Task: estimate the LDA result for PtCu3 (space group Pm-3m).
Answer: density of states within about 0.2 eV of the Fermi level 0.493 states/eV per atom and mean Fermi velocity 5.498 10⁵ m/s

In the lab, VAu4 (I4/m) shows an ordered moment of 1 μB (for V, pulsed-field magnetization).
Task: estimate the PBEsol+SOC result for VAu₄ (space group I4/m) (remark: not the ground state).
Answer: density of states within about 0.2 eV of the Fermi level 0.933 states/eV per atom, largest spin moment on one atom 1.759 μB and largest orbital moment on one atom, in size 0.120 μB

Q: What does rMS-RPBEl give for TiIrAg₂ (space group P4/mmm)?
A: The density of states within about 0.2 eV of the Fermi level is 0.715 states/eV per atom, the mean Fermi velocity is 2.906 10⁵ m/s, the spin polarisation near the Fermi level is 42.70 % and the largest spin moment on one atom is 0.621 μB.

Q: What does GGA-PBEsol give for Ti2WMoC4 (space group P2/m)?
A: The density of states within about 0.2 eV of the Fermi level is 0.311 states/eV per atom, the shear modulus (Hill average) is 225.3 GPa, the Young's modulus (Hill average) is 548.5 GPa, the Poisson's ratio (Hill average) is 0.217, the longitudinal speed of sound in a polycrystal is 8.415 km/s and the transverse speed of sound in a polycrystal is 5.059 km/s.

Q: What does HSE give for Hf2NbC3 (space group P-3m1)?
A: The density of states within about 0.2 eV of the Fermi level is 0.203 states/eV per atom.

Experimentally, BaMn2Sb2 (I4/mmm) has an ordered moment of 3.83 μB (for Mn, at 6 K, by neutron diffraction, on a single crystal).
Q: What does HSE give for BaMn₂Sb₂ (space group I4/mmm) (+1% uniaxial strain along [100]) (remark: not the ground state)?
A: The density of states within about 0.2 eV of the Fermi level is 0.132 states/eV per atom, the spin polarisation near the Fermi level is -22.71 % and the largest spin moment on one atom is 4.643 μB.

Task: estimate the LDA result for Hf₂TiSe₆ (space group R3̄).
Answer: density of states within about 0.2 eV of the Fermi level 0.213 states/eV per atom

Task: estimate the HSE result for Mo₂RuNi (space group P4/mmm).
Answer: density of states within about 0.2 eV of the Fermi level 0.440 states/eV per atom and mean Fermi velocity 6.764 10⁵ m/s

Task: estimate the optB86b-vdW result for TiS2 (space group P42/mnm).
Answer: density of states within about 0.2 eV of the Fermi level 0.132 states/eV per atom

Q: What does MS-B86bl give for LaIrNi (space group Imma)?
A: The density of states within about 0.2 eV of the Fermi level is 0.702 states/eV per atom.

Q: What does r²SCAN give for SrAgSn₃ (space group I4mm)?
A: The density of states within about 0.2 eV of the Fermi level is 0.267 states/eV per atom.

Q: What does GGA-PBEsol give for TiAl3-type Pd3In (space group I4/mmm) (at 2.5 GPa)?
A: The density of states within about 0.2 eV of the Fermi level is 0.429 states/eV per atom and the mean Fermi velocity is 6.138 10⁵ m/s.

Task: estimate the HSE result for AlPd2 (space group I4/mmm) (on the lattice of AlAu2).
Answer: density of states within about 0.2 eV of the Fermi level 0.339 states/eV per atom and mean Fermi velocity 9.021 10⁵ m/s

Q: What does optB88-vdW give for Ni₇Zn (space group Fm3̄m)?
A: The density of states within about 0.2 eV of the Fermi level is 1.298 states/eV per atom, the spin polarisation near the Fermi level is -64.36 % and the largest spin moment on one atom is 0.448 μB.

Task: estimate the r²SCAN-L result for ReAlPb (space group P4/nmm).
Answer: density of states within about 0.2 eV of the Fermi level 0.628 states/eV per atom

Task: estimate the LDA result for ZrTiSnSe₆ (space group P3m1) (+1.5% uniaxial strain along [0001]).
Answer: density of states within about 0.2 eV of the Fermi level 0.125 states/eV per atom

Q: What does rVV10 give for Hf2SnS3Te3 (space group P3m1)?
A: The density of states within about 0.2 eV of the Fermi level is 0.335 states/eV per atom, the shear modulus (Hill average) is 14.02 GPa, the Young's modulus (Hill average) is 36.73 GPa, the elastic constant C11 is 82.68 GPa, the elastic constant C12 is 24.50 GPa and the elastic constant C13 is 14.56 GPa.

Task: estimate the r²SCAN-L result for In₄GeS₃ (space group I4/mmm).
Answer: density of states within about 0.2 eV of the Fermi level 0.263 states/eV per atom

Task: estimate the rev-vdW-DF2 result for LaPtTe (space group P6̄m2).
Answer: density of states within about 0.2 eV of the Fermi level 0.753 states/eV per atom, mean Fermi velocity 3.684 10⁵ m/s, shear modulus (Hill average) 34.52 GPa, Young's modulus (Hill average) 91.60 GPa, elastic constant C11 154.3 GPa and elastic constant C12 99.09 GPa

Q: What does SCAN give for SnGe₃C₂ (space group Cm)?
A: The density of states within about 0.2 eV of the Fermi level is 0.287 states/eV per atom.

Task: estimate the r²SCAN result for Zn7Sn3 (space group C2/m) (remark: doubtful: it relaxed to a cell whose proportions differ from the given one's by over 8%).
Answer: density of states within about 0.2 eV of the Fermi level 0.299 states/eV per atom

Task: estimate the HISS+SOC result for PdLiIn₂ (space group Fm3̄m).
Answer: density of states within about 0.2 eV of the Fermi level 0.201 states/eV per atom and mean Fermi velocity 13.28 10⁵ m/s

Task: estimate the GGA-PBEsol result for Ge2Si3C3 (space group P3m1).
Answer: density of states within about 0.2 eV of the Fermi level 0.246 states/eV per atom

Task: estimate the r²SCAN+rVV10 result for Zn₂BiS (space group R3̄m).
Answer: density of states within about 0.2 eV of the Fermi level 0.234 states/eV per atom and mean Fermi velocity 9.115 10⁵ m/s